Calculated properties

According to HSE06, a neutral In-on-As antisite (site 1 of 4) in InGa5P2As4 (Cm) (36-atom cell) has a calculated widest gap near the Fermi level of 0.522 eV and a calculated gap between filled and empty levels of 0.000 eV.
At the r²SCAN+rVV10 level, FeOBr (No. 13) shows a calculated widest gap near the Fermi level of 1.150 eV and a calculated gap between filled and empty levels of 1.150 eV.
According to AM05, Sc4N2Te3 (No. 62) has a calculated widest gap near the Fermi level of 0.938 eV and a calculated gap between filled and empty levels of 0.938 eV.
According to HSE06, a phosphorus-on-sulfur substitution in Mg2AgGaS4 (No. 121) (substitution level 1/16) has a calculated widest gap near the Fermi level of 1.543 eV, a calculated gap between filled and empty levels of 1.130 eV, a net spin moment of the cell of 1 μB and a largest spin moment on one atom of 0.274 μB.
At the r²SCAN level, a platinum-on-lead substitution in tetragonal PbTiO3 (No. 99) (substitution level 1/6) shows a calculated widest gap near the Fermi level of 2.338 eV and a calculated gap between filled and empty levels of 2.338 eV.
According to BLYP, ordered CdS0.25Se0.75 (No. 6) has a calculated widest gap near the Fermi level of 0.632 eV and a calculated gap between filled and empty levels of 0.632 eV.
According to HSE06, Cu2ZnSnS4 (No. 82) has a calculated widest gap near the Fermi level of 1.313 eV and a calculated gap between filled and empty levels of 1.313 eV.
According to B3LYP, cubic BaSnO3 has a calculated widest gap near the Fermi level of 2.739 eV and a calculated gap between filled and empty levels of 2.739 eV. In the lab, it shows a band gap of 2.99 eV (cubic perovskite, single crystal, 297 K, indirect, optical transmission).
According to HSE06, a neutral vacancy on the sulfur sublattice (site 3 of 4) in PbSnS2 (No. 12) (48-site supercell) (remark: doubtful: the cells may differ in a second way, such as a distortion that only some of them made, so their differences needn't come from the stated change) has a calculated widest gap near the Fermi level of 0.528 eV and a calculated gap between filled and empty levels of 0.528 eV. Measurements on undoped PbSnS2 (Pnma) find an optical gap of 1.05 eV.
At the r²SCAN level, wurtzite ZnS (No. 186) shows a calculated widest gap near the Fermi level of 2.778 eV and a calculated gap between filled and empty levels of 2.778 eV. Experimentally, ZnS (P63mc) has a band gap of 3.91 eV (2H, 2 K, gap at Gamma).
According to HSE06, a titanium-on-tantalum substitution in M-type GdTaO4 (No. 15) (substitution level 1/4) has a calculated widest gap near the Fermi level of 4.286 eV, a calculated gap between filled and empty levels of 0.380 eV, a net spin moment of the cell of 27 μB and a largest spin moment on one atom of 6.935 μB.
According to LAK, a germanium-on-molybdenum substitution in 2H-MoS2 (No. 194) (substitution level 1/8) has a calculated widest gap near the Fermi level of 0.620 eV and a calculated gap between filled and empty levels of 0.000 eV.
According to r²SCAN, a neutral Se vacancy (site 2 of 4) in CdZnSSe (Pm) (32-atom cell) has a calculated widest gap near the Fermi level of 1.534 eV and a calculated gap between filled and empty levels of 1.534 eV. Experimentally, Cd0.5Zn0.5S0.5Se0.5 (wurtzite, P63mc) has a band gap of 2.43 eV (film, 300 K, optical transmission).
According to HSE06, a bismuth-on-titanium substitution (site 1 of 2) in La2Ti2SiO9 (No. 12) (substitution level 1/4) (remark: doubtful: a missing or small moment may come from starting with too little spin, or none) has a calculated widest gap near the Fermi level of 1.840 eV, a calculated gap between filled and empty levels of 0.000 eV, a net spin moment of the cell of 0.000 μB and a largest spin moment on one atom of 0.000 μB.
At the HSE06 level, a magnesium-on-indium substitution in InGaZnO4 (No. 63) (substitution level 1/4) shows a calculated widest gap near the Fermi level of 2.189 eV, a calculated gap between filled and empty levels of 0.000 eV and a largest spin moment on one atom of 0.289 μB. Experiment gives undoped InGaZnO4 (phase not stated) a band gap of 3.4 eV.
At the HSE06+D3(BJ) level, ordered Hf0.25Zr0.75Se2 (No. 166) shows a calculated widest gap near the Fermi level of 0.884 eV and a calculated gap between filled and empty levels of 0.884 eV.
At the DD-r²SCANH level, a lithium-on-magnesium substitution in ordered Mg0.5Zn1.5SiO4 (No. 44) (substitution level 1/4) shows a calculated widest gap near the Fermi level of 4.671 eV, a calculated gap between filled and empty levels of 0.743 eV, a net spin moment of the cell of 1 μB and a largest spin moment on one atom of 0.142 μB.
At the mBEEF level, I substituting for Te (site 1 of 7) in Bi3Sb3S2Te7 (P1) (1 in 14) shows a calculated widest gap near the Fermi level of 0.531 eV and a calculated gap between filled and empty levels of 0.000 eV.
According to r²SCAN, Al substituting for Pb (site 4 of 4) in Pb7STe6 (P-1) (1 in 14) has a calculated widest gap near the Fermi level of 0.796 eV and a calculated gap between filled and empty levels of 0.000 eV.
According to HSE06, a neutral As vacancy in BaMg2As2 (I4/mmm) (45-atom cell) (remark: doubtful: the k-mesh, or the interpolation on it, may be too coarse) has a calculated widest gap near the Fermi level of 1.022 eV.
At the MS0 level, ordered MgIn0.5Al1.5O4 (No. 12) shows a calculated widest gap near the Fermi level of 4.247 eV and a calculated gap between filled and empty levels of 4.247 eV.
According to HSE06, an aluminum-on-zinc substitution in Cu2ZnSnO4 (No. 12) (substitution level 1/4) has a calculated widest gap near the Fermi level of 1.443 eV and a calculated gap between filled and empty levels of 0.000 eV.
At the HSE06 level, a neutral native oxygen interstitial in NiV2O6 (No. 15) (36-site supercell) shows a calculated widest gap near the Fermi level of 3.284 eV, a calculated gap between filled and empty levels of 3.284 eV, a net spin moment of the cell of 8 μB and a largest spin moment on one atom of 1.759 μB.
According to GW (G0W0 from r²SCAN), a neutral native oxygen interstitial in RbCrO3Cl (No. 14) (24-site supercell) has a calculated widest gap near the Fermi level of 5.617 eV and a calculated gap between filled and empty levels of 5.617 eV.
At the r²SCAN+D3(BJ) level, 1T-SnSe2 (No. 164) shows a calculated widest gap near the Fermi level of 0.914 eV and a calculated gap between filled and empty levels of 0.914 eV. When SnSe2 (P-3m1) is measured, the band gap is 1.0 eV.
At the HSE06 level, a neutral selenium-on-silver antisite in CsAgAu2Se2 (No. 12) (36-site supercell) shows a calculated widest gap near the Fermi level of 1.940 eV, a net spin moment of the cell of 1 μB and a largest spin moment on one atom of 0.458 μB.
According to HSE06, B5P3AsSb (R3m) has a calculated widest gap near the Fermi level of 0.825 eV and a calculated gap between filled and empty levels of 0.825 eV.
According to HSE06, Na4GeO4 (No. 2) has a calculated widest gap near the Fermi level of 4.622 eV and a calculated gap between filled and empty levels of 4.622 eV.
At the PBEsol level, a germanium-on-bismuth substitution in LaBiO2Te (No. 107) (substitution level 1/5) shows a calculated widest gap near the Fermi level of 1.116 eV and a calculated gap between filled and empty levels of 0.000 eV.
At the HSE06@PBE level, a neutral O vacancy (site 2 of 4) in CSiO4 (P21) (24-atom cell) shows a calculated widest gap near the Fermi level of 7.508 eV and a calculated gap between filled and empty levels of 7.508 eV.
According to HSE06, a scandium-on-yttrium substitution in YAlO3 (No. 167) (substitution level 1/8) has a calculated widest gap near the Fermi level of 6.313 eV and a calculated gap between filled and empty levels of 6.313 eV.
According to DD-PBE0, a neutral aluminum-on-indium antisite in ordered In0.4Al0.6N (No. 119) (50-site supercell) has a calculated widest gap near the Fermi level of 2.948 eV and a calculated gap between filled and empty levels of 2.948 eV.